Simulation summary

DFT-PBEsol predicts that ZnAl2S4 (P-42m) has a highest zone-centre vibration of the computed cell of 472.4 cm⁻¹.

Experimentally, SiO2 (P3221) has a volume of 12.55 Å³/atom (diffraction). MACE-MPA-0+D3(BJ) (machine-learned potential) gives SiO2 (I-4) a volume of 15.8 Å³/atom.

optB86b-vdW predicts that AgZn3 (I4/mmm) (on the lattice of PdZn3) has a density of states within about 0.2 eV of the Fermi level of 0.280 states/eV per atom.

TM gives lonsdaleite (C) (P63/mmc) (started as lonsdaleite) (remark: doubtful: it includes the strain energy of another functional's geometry) an energy relative to the diamond structure of 22.95 meV/atom.

r2SCAN+D3(BJ)-ATM predicts that CaAg2 (Imma) (+3% biaxial strain in the (010) plane, other dimensions held) has a density of states within about 0.2 eV of the Fermi level of 0.358 states/eV per atom, an energy relative to the unstrained cell of 18.72 meV/atom and a mean in-plane stress, positive in tension of 4.069 GPa.

AM05 gives RaO2 (C2/m) a volume of 17.7 Å³/atom.

PET-OMat-S (machine-learned potential) gives CuAgB2Se4 (P-1) a bulk modulus of 28 GPa.

DD-RSH-CAM predicts that Ca2NH (R3m) has a calculated smallest direct gap of 3.609 eV.

Experimentally, GaAs0.6P0.4 (alloy, F-43m) has a band gap of 1.91 eV (300 K). SOGGA predicts that Ga5P2As3 (C2) has a calculated smallest direct gap of 1.092 eV.

DFT-PBEsol gives Y2Ni2Te (P-6m2) a lowest optical phonon at the zone centre (negative if imaginary) of 86.39 cm⁻¹.

DFT-PBEsol predicts that CoSn (P63/mmc) has a density of states within about 0.2 eV of the Fermi level of 0.996 states/eV per atom and a mean Fermi velocity of 3.141 10⁵ m/s.

DFT (LDA) gives B2CSe (I-42d) an energy of formation of 0.04 eV/atom.

DFT-r2SCAN gives CaOF (C2/m) a volume of 13.2 Å³/atom.

DFT-PBEsol predicts that Bi2VO5 (Cmc21) has a density of 7.570 g/cm³, a mean distance to the nearest neighbour of 1.970 Å, a lattice constant a of 15.55 Å, a lattice constant b of 5.607 Å, a lattice constant c of 5.523 Å and a mean distance from the V site to its 4 nearest neighbours of 1.768 Å.

DFT-PBEsol gives TiCuAl6 (Fm-3m) a Poisson's ratio (Hill average) of 0.263, a longitudinal speed of sound in a polycrystal of 7.079 km/s, a transverse speed of sound in a polycrystal of 4.016 km/s and an elastic Debye temperature of 537.9 K.

DFT-PBEsol gives YScSb (P4/nmm) a bulk modulus of 76 GPa.